In the lab, AlP (zincblende, F-43m) shows a smallest direct gap of 3.63 eV (4 K, optical). PBE0@PBE gives wurtzite AlP a computed minimum vertical band gap of 3.887 eV.
As measured, GaAlO3 (alloy, R-3c) has a band gap of 6.45 eV (film, XPS energy-loss onset). DFT (r2SCAN) predicts that GaAlO3 (R32) has a computed minimum vertical band gap of 4.610 eV.
rVV10 predicts that Zn2SbI (P-6m2) (at 0.5 GPa) (remark: without LO-TO splitting) has a highest Γ-point phonon frequency of 130 1/cm.
DFT-PBEsol gives RuCu3Al8 (C2) an average Ru-site bond length (10 nearest neighbors) of 2.542 Å.
DFT-PBEsol predicts that MnCoNi2 (Pmmm) has a cell length a of 2.461 Å, a lattice parameter b of 3.505 Å, a length of lattice vector c of 4.940 Å, a density ρ of 9.012 g/cc, a ⟨d_NN⟩ of 2.440 Å and a min. Co–1NN distance of 2.459 Å.
DFT-PBE predicts that BaMnSb2 (I4/mmm) (-0.5% biaxial strain in the (001) plane) has a total magnetic moment per atom of 0.00 μB/atom.
DFT-PBE gives Lu6Mn15Fe8 (Fm-3m) a cell length a of 11.76 Å.
DFT-PBE predicts that Sr3Fe2O5Cl2 (I4/mmm) has a total magnetic moment per atom of 0.69 μB/atom.
DFT-PBEsol gives Ag3SbO3 (R3c) a m_e* of 1.23 m_0.
DFT (r2SCAN) predicts that a two-dimensional crystal of HfTe2I2 has an ionization potential (IP) of 5.51 eV.
DFT (LDA) predicts that TaNb2C3 (Immm) ((001) plane strained biaxially by -2%) (remark: without LO-TO splitting) has a highest Γ-point phonon frequency of 646 1/cm.
DFT-PBE gives VFeO3 (R3) (on the lattice of CrFeO3) a ⟨d_NN⟩ of 1.948 Å and an average V-site bond length (6 nearest neighbors) of 1.982 Å.
DFT-PBE gives Sr2HfZrO6 (P2_1/c) ((001) plane strained biaxially by +1.6%) (remark: doubtful) a harmonic mean of the directional hole effective masses of 7.951 m_0.
DFT (r2SCAN) predicts that berthierite (FeSb2S4) (Pnma) (+1.2% biaxial strain in the (001) plane) has a strain energy of 1.999 meV per atom and an average of the two in-plane principal stresses (tension taken as positive) of 1.311 GPa.
rev-vdW-DF2 predicts that MgSnO2 (P4mm) has a cell volume per atom of 18.0 A^3/atom.
PBE+D3(BJ) predicts that Li8SiGeO8 (Amm2) has a m_e* of 0.65 m_0.
DFT (LDA) predicts that VNb2CN2 (P3m1) (using the VW2CN2 cell parameters) has a density of states N(E) averaged over approximately E_F ± 0.2 eV of 0.453 states/eV per atom.
In the lab, V2O5 (shcherbinaite, Pmmn) shows a density of 3.36 g/cm³ (synthetic). DFT-PBEsol predicts that V2O5 (Pmm2) has a density ρ of 4.134 g/cc, a ⟨d_NN⟩ of 1.754 Å, a cell length a of 3.555 Å, a lattice parameter b of 6.965 Å, a length of lattice vector c of 5.900 Å and a mean first-shell distance at the V site of 1.890 Å.
DFT-PBEsol gives Sc3YAl2N6 (Pmm2) a harmonic mean of the directional hole effective masses of 0.386 m_0.
WC predicts that zinc-blende GaSb (at 2 GPa) has an enthalpy difference with respect to wurtzite of -9.43 meV per atom.
PET-MAD-S 1.6 (machine-learned potential) predicts that W6AlSiC4 (P-6m2) has a shear modulus (VRH average) of 114.3 GPa, an isotropic Young's modulus in the Voigt–Reuss–Hill (VRH) scheme of 298.7 GPa, an elastic modulus C11 of 369.1 GPa, an elastic modulus C12 of 156.9 GPa, an elastic modulus C13 of 217.1 GPa and an elastic modulus C33 of 417.8 GPa.
DFT (r2SCAN) predicts that Co3Pd3In2Sn2 (Pmm2) has a total magnetic moment per atom of 0.42 μB/atom.
rSCAN gives Hf2Zr3Pb (P-6m2) (using the Hf2Zr3Ga cell parameters) a density of states N(E) averaged over approximately E_F ± 0.2 eV of 0.642 states/eV per atom.
In experiments on Mg3Sb2 (hexagonal, P-3m1), the band gap is 0.82 eV. DFT-PBEsol predicts that Mg3Sb2 (Pn-3m) has a computed band gap of 0.39 eV.
WC gives Pt2Cu3 (P-3m1) (remark: doubtful) a density of states N(E) averaged over approximately E_F ± 0.2 eV of 0.753 states/eV per atom.
DFT-PBEsol gives Cd2AsCl (R3m) ((0001) plane strained biaxially by +1.2%) an ε_zz (z normal to the (0001) plane) of -1.150 %.
PET-MAD-S 1.6 (machine-learned potential) gives CoNiAs2 (P-3m1) (remark: without LO-TO splitting) a highest Γ-point phonon frequency of 309 1/cm.
PBE+U predicts that Rb2Mn6O13 (C2/m) has a total magnetic moment per atom of 0.86 μB/atom.
PBE0 predicts that ZrTiS4 (P-4m2) (at 2 GPa) has a computed minimum vertical band gap of 1.912 eV.
DFT (r2SCAN) predicts that CrSi2-type TaGe2 has a heat of formation of -0.20 eV/atom.
DFT-PBEsol gives Mn2Ir4HgGe (R-3m) (+3% biaxial strain in (0001), no Poisson relaxation) a density of states N(E) averaged over approximately E_F ± 0.2 eV of 0.627 states/eV per atom, a spin polarisation in the vicinity of the Fermi level of 83.02 % and a largest local magnetic moment (spin contribution) of 3.544 Bohr magnetons.
Experimentally, GaN (P63mc) has a volume of 11.52 Å³/atom (diffraction). DFT-PBEsol predicts that rock-salt GaN has a cell volume per atom of 9.4 A^3/atom.